Compound & Symmetry & System & experiment & Functional & Remark & Result \\
\hline
monoclinic Zr₂WMoC₄ & No. 10 & neutral vacancy on the carbon sublattice (next to 1 Mo, 2 W and 3 Zr), 32-atom cell, from the pure elements & - & r2SCAN meta-GGA & - & energy of formation 0.35 eV \\
rhombohedral CaScBi₂ & No. 166 & bismuth-site tin, 1 in 14 & - & HSE06 hybrid DFT & - & substitutional energy 0.00 eV \\
monoclinic Ba₄Mg₄Bi₂SbAsH₄ & No. 6 & - & - & PET-OMAD-S (machine-learned potential) & - & average volume per atom 24.3 A^3/atom \\
CoRhNi6Cu6 & Pm & - & - & DFT (PBEsol) & - & E_form 0.03 eV atom⁻¹ \\
rhombohedral MgYAu₄Zn₂ (11-20) surface & No. 166 & 11.2 Å film & - & MACE-MPA-0 (machine-learned potential) & - & specific surface energy 0.80 J/m^2 \\
GaTaO4 & Pnc2 & (010) surface, 11.6 Å film & bulk GaTaO4 (P2/c): band gap 4.61 eV (powder, diffuse reflectance) & HISS & - & theoretical energy gap 5.65 eV \\
LaPd4Ga & Cmmm & - & - & r²SCAN+D3(BJ)-ATM & - & electronic density of states near the Fermi level (within about 0.4 eV) 0.334 states/eV per atom \\
In3GaTeSe3 & Cm & Br substituting for Te (next to 3 In), 1 in 6 & - & HSE06+D3(BJ) & doubtful: it includes the strain energy of another functional's geometry & substitutional energy 0.20 eV \\